First-principles data

When an atomically thin sheet of Se3Zr is calculated with DFT (PBEsol), the theoretical VBM–CBM gap is 0.19 eV.
When C7H5NO5 in P-1 (under biaxial strain of +1.6% in the (100) plane) is calculated with r²SCAN+rVV10, the theoretical VBM–CBM gap is 2.65 eV.
We ran N12-SX on Cu3AuS2 in R32 (+3% uniaxial strain along [0001]) and found that its theoretical VBM–CBM gap is 2.01 eV.
We ran r²SCAN0 on Bi2F8Fe in C2/m (under biaxial strain of +0.5% in the (001) plane) and found that its theoretical VBM–CBM gap is 4.21 eV.
When BaO9Sr2Ti3 in P-3m1 is calculated with r2SCAN meta-GGA, the theoretical VBM–CBM gap is 2.23 eV.
When ordered Zr0.5Ti0.5Si2 in P-1 (+1.5% [100]/[010] shear strain) is calculated with r2SCAN meta-GGA, the theoretical VBM–CBM gap is 0.00 eV.
We ran PBEsol+DMFT on Ag2Al3Co in P3m1 and found that its theoretical VBM–CBM gap is 0.00 eV.
We ran PBEsol+DMFT on CdCrGa2Rh4 in P4/mmm and found that its theoretical VBM–CBM gap is 0.00 eV.
When AuBaMg in P-62m (+3% [11-20] uniaxial strain) is calculated with HSE06 hybrid DFT, the theoretical VBM–CBM gap is 0.00 eV.
We ran HSE06 hybrid DFT on chalcopyrite AlCuSe2 (+1% [001] uniaxial strain, lateral dimensions fixed) and found that its theoretical VBM–CBM gap is 2.26 eV. In experiments on unstrained AlCuSe2 (I-42d), the band gap is 2.67 eV (295 K).
When ordered Ga0.5Al0.5As0.125P0.125Sb0.75 in Cm (3 GPa) is calculated with TPSS, the theoretical VBM–CBM gap is 0.00 eV.
When CuAlSnSe4 in I-4 is calculated with r2SCAN meta-GGA, the theoretical VBM–CBM gap is 0.96 eV. Experiment gives CuAlSnSe4 (tetragonal) a band gap of 1.9 eV.
When B4In2PSb5 in P3m1 is calculated with HSEsol, the theoretical VBM–CBM gap is 0.00 eV.
When ordered Si0.375Ge0.625O2 in P1 (1.5 GPa) is calculated with HSE06 hybrid DFT, the theoretical VBM–CBM gap is 5.99 eV.
When In2S2Te in Immm is calculated with v2-sregTM, the theoretical VBM–CBM gap is 0.00 eV.
When B3Nb2Zr2 in C2/m is calculated with SG4, the theoretical VBM–CBM gap is 0.00 eV.
When ordered In0.75Al0.25P in R-3m (-3% [0001] uniaxial strain) is calculated with HSE06 hybrid DFT, the theoretical VBM–CBM gap is 0.00 eV. When In0.75Al0.25P (alloy, P63mc) is measured, the band gap is 2.05 eV (nanostructure, 300 K, cathodoluminescence).
When C4H4FN3O in P2_1/c is calculated with DD-r²SCANH, the theoretical VBM–CBM gap is 5.98 eV.
When ordered Ga0.75Al0.25P0.5As0.5 in Fmm2 ((100)-plane biaxial strain: +1.5%, cell clamped out of plane) is calculated with v2-sregTM, the theoretical VBM–CBM gap is 1.35 eV.
When Fe7Pd9 in I4/mmm is calculated with HSE06 hybrid DFT (remark: not the ground state), the theoretical VBM–CBM gap is 0.00 eV.
When MgCu2GeTe4 in Fmm2 is calculated with PBEsol+D3(BJ), the theoretical VBM–CBM gap is 0.00 eV.
We ran HSEsol on NbCoCu4 in F-43m (-3% biaxial strain in the (001) plane) and found that its theoretical VBM–CBM gap is 0.00 eV.
We ran TM on NbCo2B4 in Immm and found that its theoretical VBM–CBM gap is 0.00 eV.
We ran DFT-LDA on Al3SSe2 in C2/m (ordered Immm structure) and found that its theoretical VBM–CBM gap is 0.00 eV.